Simulation summary

SnGeSi8 (P1, no. 1), neutral Si self-interstitial (Si_i), supercell size: 30 atoms by HSE06 hybrid DFT => theoretical gap between filled and empty levels 0.000 eV
V7Fe6 (R-3m), (10-11) surface, 8.0 Å film by r2SCAN meta-GGA (remark: doubtful) => density of states within about 0.2 eV of the Fermi level 0.918 states/eV per atom, spin polarisation near the Fermi level 2.51 %, largest spin moment on one atom 3.097 μB
zirconium nickel silicide ZrNi2Si2 (I4/mmm, no. 139) by DFT (PBEsol) => lattice constant a 3.730 Å, lattice constant c 9.636 Å; vs lab value: a = 3.75, c = 9.68 Å (diffraction)
intermetallic Ca2Pt3Zn (R-3m, no. 166), neutral Pt vacancy (V_Pt), supercell size: 24 atoms by DFT (PBEsol) => density of states within about 0.4 eV of the Fermi level 0.385 states/eV per atom
tantalum sulfide TaS2 (R-3m, no. 166), Au incorporated on the Ta sublattice (Au_Ta), substituted fraction x = 1/8 by HSE06 hybrid DFT => density of states within about 0.4 eV of the Fermi level 0.386 states/eV per atom
MnOF2(010) slab (P21/c, no. 14), t_film = 12.3 Å by r2SCAN meta-GGA => magnetic moment 1.00 μB per atom
potassium sodium gallium iodide K2NaGaI4 (P2/m, no. 10), neutral Na-on-K antisite defect (Na_K) (site 1 of 2), supercell size: 32 atoms by AM05 => theoretical widest gap near the Fermi level 2.984 eV, theoretical gap between filled and empty levels 2.984 eV
intermetallic Hf5In (P4/mmm, no. 123) by DFT (PBEsol) => lowest optical phonon at the zone centre (negative if imaginary) 50.39 cm⁻¹
Ti2Ni (I4/mcm), (101) surface, 13.2 Å film by r2SCAN meta-GGA => density of states within about 0.2 eV of the Fermi level 1.317 states/eV per atom
In5AlP5Sb (P3m1, no. 156), Si incorporated on the P sublattice (Si_P) (site 2 of 5), substituted fraction x = 1/15 by DFT-LDA => theoretical gap between filled and empty levels 0.000 eV
intermetallic V3Mo2(11-20) slab (R-3m, no. 166), t_film = 4.2 Å by DFT (PBEsol) => work function 4.63 eV
BaCa2MgSi2O8 (P-3, no. 147) by HSE06 hybrid DFT => lattice constant a 5.432 Å, lattice constant c 6.804 Å; vs lab value: a = 5.427, c = 6.795 Å (diffraction)
intermetallic CoCu6Al (Pmmm, no. 47), Ga incorporated on the Co sublattice (Ga_Co), substituted fraction x = 1/4 by r2SCAN meta-GGA => lattice constant a 3.614 Å, lattice constant b 3.614 Å, lattice constant c 7.265 Å, mean distance from the doped site to its 12 nearest neighbours 2.569 Å, change in volume per atom 0.847 %
aluminum nitride AlN (P42/mnm, no. 136), (110) surface, t_film = 5.6 Å by HSE06 hybrid DFT => surface energy 2.54 J/m²
La3YPo4 (Pm-3m, no. 221) by LDA+SOC => theoretical band gap 0.00 eV
L12 TiIr3 (Pm-3m), (111) surface, 4.4 Å film by DFT-LDA (remark: doubtful) => density of states within about 0.2 eV of the Fermi level 0.794 states/eV per atom
lanthanum iridium germanide LaIrGe (P63/mmc, no. 194), neutral Ir-on-Ge antisite defect (Ir_Ge), vs. pure elements, 24 atoms/cell by r2SCAN meta-GGA => formation energy 0.88 eV
lutetium manganese germanide LuMn2Ge2 (I4/mmm, no. 139), (100) surface, t_film = 7.7 Å by r2SCAN meta-GGA (remark: doubtful) => surface energy 1.52 J/m²
intermetallic Fe4CoAl, thin film exposing the (110) face, thickness of about 8 Å, with substitution of the outermost Al by Ga by DFT (PBEsol) => density of states within about 0.2 eV of the Fermi level 0.880 states/eV per atom, spin polarisation near the Fermi level -44.64 %, largest spin moment on one atom 2.725 μB
barium silver gold oxide Ba4AgAuO6 (Cmcm, no. 63), Cl incorporated on the O sublattice (Cl_O) (site 3 of 3), substituted fraction x = 1/12 by vdW-DF-cx (remark: doubtful) => net spin moment of the cell 0.001 μB, largest spin moment on one atom 0.002 μB
Ti5Ge3O (P63/mcm, no. 193), vanadium incorporated on the Ti sublattice (8-fold site), substituted fraction x = 1/20 by r2SCAN meta-GGA => lattice constant a 7.486 Å, lattice constant c 5.192 Å, mean distance from the doped site to its 8 nearest neighbours 2.583 Å, change in volume per atom -0.702 %
Ti12Al6CN5 (P-31m) by DFT (PBEsol) => volume 13.0 Å³ per atom
SrAlSiN3 (P21, no. 4), neutral Al-on-Sr antisite defect (Al_Sr), supercell size: 48 atoms by DFT (PBEsol) => net spin moment of the cell 1 μB, largest spin moment on one atom 0.131 μB
intermetallic Au6Sn2Bi(001) slab (C2/c, no. 15), t_film = 3.5 Å by r2SCAN meta-GGA => work function 4.45 eV
intermetallic NbMo2(001) slab (I4/mmm, no. 139), t_film = 14.3 Å by optPBE-vdW => work function 4.11 eV
Te4O4Se3S (Cm, no. 8) by r2SCAN+D3(BJ) => volume 20.1 Å³ per atom
intermetallic TaCoCuAl(110) slab (P4mm, no. 99), t_film = 6.0 Å by r2SCAN meta-GGA => density of states within about 0.2 eV of the Fermi level 0.684 states/eV per atom
intermetallic Co5Cu2 (C2/m, no. 12) by vdW-DF-C09 => density of states within about 0.4 eV of the Fermi level 0.997 states/eV per atom, spin polarisation near the Fermi level -55.80 %, largest spin moment on one atom 1.521 μB
3R-CuInO2, Be incorporated on the In sublattice (Be_In), substituted fraction x = 1/7 by AM05 (remark: doubtful: it includes the strain energy of another functional's geometry) => substitution energy -0.07 eV
tantalum niobium oxide TaNbO5 (P21/m, no. 11), (010) surface, t_film = 5.7 Å by DFT (PBEsol) => theoretical smallest direct gap 2.540 eV
Zn5CdS5Se (P2, no. 3) by HSE06 hybrid DFT => elastic Debye temperature 314.3 K
intermetallic TaRuCo (P63/mmc, no. 194) by r2SCAN meta-GGA => formation energy -0.24 eV per atom